Simulation summary

DFT-PBEsol run on TaNbO5 (P2_1/m) finished: hole effective mass mh* harmonically averaged over directions = 2.380 m_0
PET-OMat-S (machine-learned potential) run on TiCoNiSi6 (P3m1) finished: VRH shear modulus G = 63.94 GPa, Young's modulus (Voigt–Reuss–Hill average) = 165.8 GPa, second-order elastic constant C11 = 211.3 GPa, second-order elastic constant C12 = 117.6 GPa, second-order elastic constant C13 = 79.07 GPa, second-order elastic constant C33 = 246.2 GPa
DFT-PBEsol run on SnPt4Se10, 2D sheet, +3% in-plane biaxial strain finished: valence band maximum below the vacuum level = 5.61 eV
optB88-vdW run on 3R-silver gallate finished: calculated VBM–CBM gap = 0.53 eV [expt.: band gap 2.4 eV (α)]
PBE+D3(BJ) run on ordered ZrS1.75Se0.25 (Pm) (remark: doubtful) finished: average electron effective mass = 0.58 m_0
DFT-r2SCAN run on TiWO5 (Pm), with the lattice vectors of HfWO5 finished: calculated Eg (direct) = 1.670 eV
CHGNet 0.3.0 (machine-learned potential) run on VSnS4, 2D sheet, with the lattice vectors of NbSnS4 finished: lowest ω_opt(Γ) (< 0 if imaginary) = -151.1 1/cm
HSE06@PBE run on ordered CaZr0.5Hf0.5O3 (Fm-3m) finished: calculated Eg (direct) = 5.394 eV
optB88-vdW run on BiScO3 (bismuth scandium oxide) (Pnma) finished: calculated VBM–CBM gap = 2.95 eV
BLYP run on GaAs (P63/mmc) finished: volume per atom = 22.0 A^3/atom [expt.: GaAs (F-43m): volume 22.59 Å³/atom (diffraction)]
DFT-PBEsol run on CuMnO2 (C2/m), under uniaxial strain of -1.5% in the [010] direction finished: maximum distance from O to its first-shell neighbors = 1.919 Å
DFT (LDA) run on ordered HfS0.25Se1.75 (P3m1), under biaxial strain of -1% in the (0001) plane finished: strain-induced change in total energy = 2.321 meV atom⁻¹, direction-averaged in-plane stress σip (positive for tension) = -1.382 GPa